Crystal & Space group & System & Functional & Remark & Result & measured \\
\hline
Y₃PtAl₃Si₂ & P6̄2m, No. 189 & - & DFT (LDA) & - & N(E) within ~0.2 eV of EF 0.398 states/eV per atom & - \\
InAl₂NP₂(100) & I4̄m2, No. 119 & slab thickness = 9.4 Å & TASK & - & ionization potential (IP) 4.87 eV & - \\
BaAgZn₂(112̄0) & R3m, No. 160 & slab thickness = 4.5 Å & DFT-PBEsol & - & work function Φ 3.03 eV & - \\
ordered In₀.₅Al₀.₅P₀.₇₅As₀.₂₅ & Fmm2, No. 42 & germanium substituting for arsenic (GeAs), 1/4 substitution & DFT (LDA) & - & calculated largest energy gap near the Fermi level 0.885 eV; calculated HOMO-LUMO gap 0.000 eV & - \\
YZnIn6 & P4/mmm & neutral Zn-on-Y antisite, 32-atom cell & DFT (LDA) & - & N(E) within ~0.4 eV of EF 0.491 states/eV per atom & - \\
Sc₄Co₂Cu & R3̄m, No. 166 & - & r2SCAN+rVV10 & - & N(E) within ~0.2 eV of EF 0.632 states/eV per atom & - \\
CuMn₅S₈ & I4̄m2, No. 119 & germanium substituting for manganese (GeMn) (4-fold site), 1/10 substitution & DFT-HSE06 & doubtful: it includes the strain energy of another functional's geometry & substitution energy 3.36 eV & - \\
Cs₄Au₂AsBi & Amm2, No. 38 & tin substituting for bismuth (SnBi), 1/4 substitution & DFT-r2SCAN & - & substitution energy 0.83 eV & - \\
PbCuTe₂ & P4/nmm, No. 129 & - & DFT-r2SCAN & - & N(E) within ~0.4 eV of EF 0.217 states/eV per atom & - \\
Y₂VO₅ & C2/c, No. 15 & iron substituting for vanadium (Fe(V)), 1/4 substitution & DFT-HSE06 & - & substitution energy 2.83 eV & - \\
Ir₂PdGa₃(101) & P4/mmm, No. 123 & slab thickness = 8.4 Å & DFT-HSE06 & - & N(E) within ~0.2 eV of EF 0.239 states/eV per atom & - \\
NiTa₂O₆(001) & P4₂/mnm, No. 136 & slab thickness = 9.0 Å & DFT-r2SCAN & - & ionization potential (IP) 7.07 eV & - \\
1T-HfTe2 & P-3m1 & Mg substituting for Hf, 11.1% Mg & HSE12 & - & N(E) within ~0.4 eV of EF 0.237 states/eV per atom & - \\
BaPt₄In₆(001) & I4̄2m, No. 121 & slab thickness = 5.0 Å & PET-OMat-S (machine-learned potential) & - & γ_surf 0.77 J m⁻² & - \\
ZnV2O6 & C2 & Te substituting for V, 1 in 8 & DFT-r2SCAN & - & calculated largest energy gap near the Fermi level 1.774 eV; calculated HOMO-LUMO gap 0.338 eV & undoped ZnV2O6 (C2/m): band gap 2.09 eV (powder, diffuse reflectance) \\
Ti₃Co₂Al & P4/mmm, No. 123 & - & DFT-PBEsol & - & cell length a 2.820 Å; c-axis length 10.38 Å; mass density 5.803 g cm⁻³; mean nearest-neighbor separation 2.573 Å; shortest interatomic distance d_min 2.481 Å & - \\